Computed values

IrPd4Cu9Ga2 [Cmmm], (041) surface
functional: RPBE
DFT (RPBE) adsorption energy for C*: 2.71 eV

orthorhombic Sc24PoTe12S23 [#25]
functional: HSEsol
net spin moment: 0.00 μB/atom

monoclinic ordered Cd0.5Zn0.5BeS2 [#7]
functional: r2SCAN+rVV10
crystal density: 3.79 g/cm^3
cohesive energy: 3.92 eV per atom

trigonal Al13AsP10S3(12-30) surface [#143]
functional: r2SCAN+rVV10
remark: may be polar
E_surf: 1.04 J m⁻²

trigonal CdZn2Sn3N6 (cadmium zinc tin nitride) [#157], (10-10) slab
functional: r2SCAN+rVV10
E_surf: 1.85 J m⁻²

cubic TiFe3Co8Si4 (titanium iron cobalt silicide) [#221]
functional: DFT-r2SCAN
shear modulus G: 122 GPa
elastic modulus: 310 GPa

trigonal BiMgSbO6 [#150]
functional: r2SCAN+rVV10
volume: 12.0 Å³ per atom

hexagonal Sc2TaC2Br [#194]
functional: DFT-r2SCAN
formation enthalpy: -1.07 eV per atom

CaOsO3 [Pnma], no spin
functional: DFT-r2SCAN
crystal density: 8.12 g/cm^3
cohesive energy: 5.68 eV per atom
DOS at E_F: 0.785 per eV per atom

trigonal zinc titanium nitride [#156]
functional: derived from HSE06, and from the study of doping limits (r2SCAN+rVV10, against HSE06's band edges)
width of the Fermi-level window between the doping limits: 0.61 eV

tetragonal Cu2MgSiTe4 [#121]
functional: HSE06 with spin-orbit coupling where it matters, averaged at 300 K, over all directions
avg. m_h* at the HSE06 level: 0.45 mₑ

MgZnTe2 [I-42d]
functional: a fit to the RPA's screening (on r2SCAN's bands)
inverse screening length: 1.13 Å⁻¹

Ag3Ir4O14 [R-3m]
functional: DFT-r2SCAN
shear modulus G: 91 GPa
elastic modulus: 231 GPa

orthorhombic OsW23N48 (osmium tungsten nitride) [#21]
functional: r2SCANh
volume: 20.5 Å³ per atom

Ba6In2O8(O2) [I4/m]
functional: r2SCAN, without spin-orbit coupling, over all directions
electron effective mass m*: 0.56 mₑ

tetragonal Ni-Cu-Zn compound Ni2CuZn [#123]
functional: DFT-r2SCAN
volume: 11.3 Å³ per atom

orthorhombic BaCu2Te2 (barium copper telluride) [#62], (210) slab
functional: r2SCAN+rVV10
remark: may be polar
E_surf: 0.57 J m⁻²

orthorhombic HoGaO3 (holmium gallium oxide) [#62], (100) slab
functional: DFT-r2SCAN
remark: 4f levels left out
ionisation energy: 6.49 eV

rhombohedral LiCrF6 (lithium chromium fluoride) [#148]
functional: r2SCAN+U+rVV10
volume: 11.0 Å³ per atom

triclinic MgInO(PO4) [#2]
functional: r2SCAN+rVV10
crystal density: 4.57 g/cm^3
decomposition energy (negative if stable): 11 meV atom⁻¹
cohesive energy: 5.31 eV per atom

triclinic Ba7Ca8Zn(O2)16 [#1]
functional: PBE0
formation enthalpy: -1.84 eV per atom

trigonal K2BeSiH6 [#156]
functional: DFT-r2SCAN
calculated E_gap: 3.67 eV

monoclinic Zr2GeO6 [#15]
functional: DFT-PBEsol
K_0: 203 GPa

rhombohedral RbYS2 (rubidium yttrium sulfide) [#166]
functional: r2SCAN+rVV10
calculated E_gap: 2.65 eV
measured: RbYS2 (R-3m): optical gap 4.04 eV (at room temperature, from photoluminescence excitation spectra, on an Eu-doped single crystal)